3C-silicon carbide (F-43m, no. 216), Cd-on-Si substitution (CdSi), sublattice concentration 1/27
functional: PBE0
calculated largest gap near E_F: 0.858 eV
calculated electronic gap between occupied and empty levels: 0.000 eV
total spin moment per cell: 2 μB
largest atomic spin magnetic moment: 0.195 μB
experiment: undoped SiC (3C, F-43m): band gap 2.2 eV (298 K)

Tl2PtCl6 (thallium hexachloroplatinate) (Fm-3m, no. 225), Te-on-Cl substitution (TeCl), sublattice concentration 1/24
functional: HSE
remark: doubtful
calculated largest gap near E_F: 1.065 eV
calculated electronic gap between occupied and empty levels: 1.065 eV
total spin moment per cell: 1 μB
largest atomic spin magnetic moment: 0.464 μB

Na2LaBiTe4 (P2/m), Sr substituting for La, 1 in 4
functional: GGA-PBEsol
calculated largest gap near E_F: 1.328 eV
calculated electronic gap between occupied and empty levels: 0.000 eV

BaLaAuTe3 (Cmcm)
functional: HSEsol
calculated largest gap near E_F: 1.434 eV
calculated electronic gap between occupied and empty levels: 1.434 eV

ZrSSe (Pmn2_1, no. 31)
functional: DD-r2SCANH
calculated largest gap near E_F: 1.561 eV
calculated electronic gap between occupied and empty levels: 1.561 eV
experiment: ZrSSe (alloy, P-3m1): band gap 1.32 eV (optical absorption)

CaMg3C4O12 (R32)
functional: HSE
calculated largest gap near E_F: 7.047 eV
calculated electronic gap between occupied and empty levels: 7.047 eV

KTlCl2 (R3m, no. 160), Ba-on-K substitution (BaK), sublattice concentration 1/7
functional: HSE
calculated largest gap near E_F: 3.266 eV
calculated electronic gap between occupied and empty levels: 0.973 eV
total spin moment per cell: 1 μB
largest atomic spin magnetic moment: 0.123 μB

Ga7AlTe2Se6 (P3m1, no. 156), As-on-Se substitution (AsSe) (site 5 of 6), sublattice concentration 1/18
functional: HLE16
calculated largest gap near E_F: 0.942 eV
calculated electronic gap between occupied and empty levels: 0.000 eV

BaNiO3 (P63mc), Pt substituting for Ni, 1 in 6
functional: r²SCAN
remark: doubtful
calculated largest gap near E_F: 1.504 eV
calculated electronic gap between occupied and empty levels: 1.504 eV

orthorhombic cadmium stannate, Ge-on-Cd substitution (GeCd), sublattice concentration 1/8
functional: HSE
calculated largest gap near E_F: 1.348 eV
calculated electronic gap between occupied and empty levels: 1.348 eV

ScCr2AlO6 (R3, no. 146)
functional: PBE0
calculated largest gap near E_F: 5.219 eV
calculated electronic gap between occupied and empty levels: 5.219 eV
largest atomic spin magnetic moment: 2.626 μB

ordered Mg0.5Zn0.5Se (Cm, no. 8), Al-on-Zn substitution (AlZn) (site 1 of 2), +0.8% equibiaxial strain in (10-10) ∥ cubic {211}, replacing 1 in every 8
functional: DFT-LDA
calculated largest gap near E_F: 1.414 eV
calculated electronic gap between occupied and empty levels: 0.000 eV

MgAl2O4 (Cmcm), Ag substituting for Al, 1 in 12
functional: DD-RSH-CAM
calculated largest gap near E_F: 4.251 eV
calculated electronic gap between occupied and empty levels: 3.659 eV

Sc2PbZrO6 (R3, no. 146), neutral Zr-on-Sc antisite (ZrSc) (site 1 of 2), simulation box of 70 atoms
functional: r2SCAN+rVV10
calculated largest gap near E_F: 2.624 eV
calculated electronic gap between occupied and empty levels: 0.808 eV

SnPtS3Se (Cm, no. 8)
functional: r2SCAN+D3(BJ)
calculated largest gap near E_F: 0.707 eV
calculated electronic gap between occupied and empty levels: 0.707 eV

Li5NBr2 (Immm, no. 71)
functional: HSE
calculated largest gap near E_F: 3.336 eV
calculated electronic gap between occupied and empty levels: 3.336 eV

TiVO3 (R32, no. 155), neutral vanadium-site vacancy (v_V), simulation box of 40 atoms
functional: PBE0
remark: doubtful: the moment doesn't fit the electron count, so bands are partly filled on this k-mesh
calculated largest gap near E_F: 0.696 eV
calculated electronic gap between occupied and empty levels: 0.000 eV
total spin moment per cell: 2 μB
largest atomic spin magnetic moment: 2.207 μB

marcasite iron disulfide (Pnnm, no. 58), neutral S-site vacancy (VS), simulation box of 24 atoms
functional: HSE
calculated largest gap near E_F: 1.359 eV
calculated electronic gap between occupied and empty levels: 1.359 eV

Pb3Cd5S6Te2 (Cm, no. 8), As-on-S substitution (AsS) (site 2 of 6), sublattice concentration 1/12
functional: rev-vdW-DF2
calculated largest gap near E_F: 0.672 eV
calculated electronic gap between occupied and empty levels: 0.000 eV

Ga8N7P (Cm, no. 8), neutral Ga-site vacancy (VGa) (site 5 of 6), simulation box of 32 atoms
functional: HSE
remark: doubtful: the moment doesn't fit the electron count, so bands are partly filled on this k-mesh
calculated largest gap near E_F: 0.954 eV
calculated electronic gap between occupied and empty levels: 0.000 eV
total spin moment per cell: 1.222 μB
largest atomic spin magnetic moment: 0.538 μB

Mg3Sc2SiO8 (Cm, no. 8), neutral Mg-on-Sc antisite (MgSc) (site 1 of 2), simulation box of 28 atoms
functional: DD-r2SCANH
calculated largest gap near E_F: 3.505 eV
calculated electronic gap between occupied and empty levels: 3.323 eV
total spin moment per cell: 1 μB
largest atomic spin magnetic moment: 0.798 μB

Mg3CdZn2O6 (P-4m2, no. 115)
functional: HISS
calculated largest gap near E_F: 3.369 eV
calculated electronic gap between occupied and empty levels: 3.369 eV

ordered Sb2S0.5Te2.5, neutral S-on-Sb antisite (SSb) (site 3 of 4) in a sheet, simulation box of 20 atoms
functional: r²SCAN
calculated largest gap near E_F: 0.851 eV
calculated electronic gap between occupied and empty levels: 0.000 eV

KLaSiSe4 (P2_1, no. 4)
functional: TPSSh
calculated largest gap near E_F: 3.014 eV
calculated electronic gap between occupied and empty levels: 3.014 eV

clinohedrite (CaH2ZnSiO5), neutral O self-interstitial (O_i), simulation box of 40 atoms
functional: TASK
calculated largest gap near E_F: 5.805 eV
calculated electronic gap between occupied and empty levels: 5.805 eV

CaBi2TiO6 (R3), Hf substituting for Bi (3-fold site), 1 in 6
functional: HSE
calculated largest gap near E_F: 2.014 eV
calculated electronic gap between occupied and empty levels: 1.710 eV
total spin moment per cell: 1 μB
largest atomic spin magnetic moment: 0.424 μB

BaLaNO (Pmc2_1, no. 26), P-on-N substitution (PN), 12.5% P-doped
functional: GW (G0W0 from HSE06)
calculated largest gap near E_F: 2.119 eV
calculated electronic gap between occupied and empty levels: 2.119 eV

LiSr2CuO4 (P4/mmm, no. 123), neutral Cu-on-Li antisite (CuLi), simulation box of 32 atoms
functional: HSE
calculated largest gap near E_F: 0.537 eV

Zn3Se2Te (P3m1, no. 156), neutral Cu interstitial (Cu_i), simulation box of 24 atoms
functional: PBEsol+D3(BJ)
calculated largest gap near E_F: 0.593 eV
calculated electronic gap between occupied and empty levels: 0.000 eV

Pb3SnSeTe3 (R3m), Sb substituting for Te (site 1 of 3), 1 in 12
functional: HSE
remark: doubtful: the cells may differ in a second way, such as a distortion that only some of them made, so their differences needn't come from the stated change
calculated largest gap near E_F: 0.625 eV

Cd3Zn2S3Se2 (Imm2, no. 44), neutral Cd-site vacancy (VCd) (next to 2 S and 2 Se), simulation box of 30 atoms
functional: HSE
calculated largest gap near E_F: 1.963 eV
calculated electronic gap between occupied and empty levels: 1.963 eV

cubic Y2O3 (Ia-3)
functional: r2SCAN+D3(BJ)-ATM
calculated largest gap near E_F: 4.695 eV
calculated electronic gap between occupied and empty levels: 4.695 eV
experiment: band gap 5.6 eV (approximate)